First-principles data

HoZr2Pb (010) (space group Cmcm, #63) / r²SCAN / adsorption energy of H by r2SCAN 0.00 eV
InGaTeSe (space group P-6m2, #187) / r2SCAN+rVV10 / shear modulus 16 GPa / Young's modulus 40 GPa
HfGeTe4 (space group Cmc21) / vdW-DF-cx / energy of formation -0.46 eV/atom
TaRhGa (space group P6_3/mmc, #194) / r²SCAN / shear modulus 56 GPa / Young's modulus 155 GPa
GeBr2F2 (space group C2/c, #15) / r2SCAN+rVV10 / volume 24.0 Å³/atom
BaPdBi (010) (space group Pnma, #62) / GGA-PBEsol / work function 3.16 eV
Nb4Ni5Sn5 (space group I-4, #82) / the study of doping limits (r2SCAN, against HSE06's band edges) / n-type doping limit below the conduction-band bottom -0.66 eV / p-type doping limit above the valence-band top 0.44 eV
YSc3Ni4 (space group R-3m) / r²SCAN / bulk modulus 95 GPa
Li32Ta31MoO64 (space group Cm, #8) / r²SCAN / density 9.51 g/cm³ / energy above competing phases 21 meV/atom / cohesive energy 6.35 eV/atom
SnGeS3 (space group P2_1/c, #14) / r2SCAN+rVV10 / shear modulus 16 GPa / Young's modulus 37 GPa
magnesium (space group Fm-3m, #225) / r2SCAN+rVV10 / volume 22.6 Å³/atom; vs experiment: Mg (P63/mmc): volume 23.24 Å³/atom (diffraction)
L12 scandium trialuminide, He(i) / r²SCAN / binding energy of one added He atom -3.02 eV / volume that one added He atom takes up 10.6 Å³ / change of the cell's net moment with one He atom added 0.00 μB
YZrNi8B2 (10-11) (space group P6/mmm, #191), spin-unpolarized / r²SCAN / work function 4.12 eV
perovskite HoGaO3 (140) / GGA-PBEsol / surface energy 1.51 J/m2
ilmenite-type MgGeO3 (space group R-3) / r2SCAN+rVV10 / density 5.00 g/cm³ / energy above competing phases 0 meV/atom / cohesive energy 5.29 eV/atom; vs experiment: density 4.97 g/cm³ (ilmenite)
cubic antiperovskite Mg3AsN / r²SCAN (remark: no self-trapped carrier was found) / hole self-trapping energy 0.00 eV
terbium gallium borate (space group R32, #155) / HSE / density 5.21 g/cm³ / energy above competing phases 16 meV/atom
Zn3BeTe4 (space group I-42m) / the study of doping limits (r2SCAN, against HSE06's band edges) / p-type doping limit above the valence-band top -0.64 eV / n-type doping limit below the conduction-band bottom 0.94 eV / higher doping limit 0.94 eV
Sr2Ca2Bi2S (space group I4/mmm, #139) / HSE / theoretical band gap 1.26 eV
Ta5Co (space group Cmmm, #65) / r²SCAN / volume 17.0 Å³/atom
NaLiZnO2 (space group C2/m) / the study of doping limits (r2SCAN, against HSE06's band edges) / n-type doping limit below the conduction-band bottom 0.78 eV / p-type doping limit above the valence-band top 0.96 eV
hcp Sc (space group P63/mmc), (10-11) surface / r2SCAN+rVV10 / work function 3.51 eV; vs experiment: Sc (P63/mmc): work function 3.5 eV
La2Zn2O5 (space group Pnma, #62) / HSE / net moment 0.00 μB/atom
CdIn4Sb4Se (space group R3m, #160) / derived from HSE06, and from the study of doping limits (r2SCAN+rVV10, against HSE06's band edges) / span between the two doping limits 0.86 eV
Sr4AlSn5O16 (space group Cm, #8) / r²SCAN (remark: the magnetic order is undecided) / net moment 0.04 μB/atom
CuAlSiSe4 (space group I-4, #82) / HSE06 with spin-orbit coupling where it matters, at 300 K / density-of-states mass of the holes in HSE06 4.42 mₑ
Ti5ZnGa3 (0001) (space group P6_3/mcm, #193) / r²SCAN / work function 3.59 eV
Lu2UO6 (space group Immm, #71) / r²SCAN / density 10.49 g/cm³ / energy above competing phases -51 meV/atom / cohesive energy 7.16 eV/atom
Ru5Ir4 (space group I4/mmm, #139) / r²SCAN / shear modulus 238 GPa / Young's modulus 584 GPa
Ti3V3Ge5 (space group C2/m) / r²SCAN / bulk modulus 150 GPa
CaFeO2 (space group P-42_1m, #113) / HSE / theoretical least direct gap 2.48 eV
Gd3Pt (010) (space group Pnma, #62) / r²SCAN / surface energy 0.94 J/m2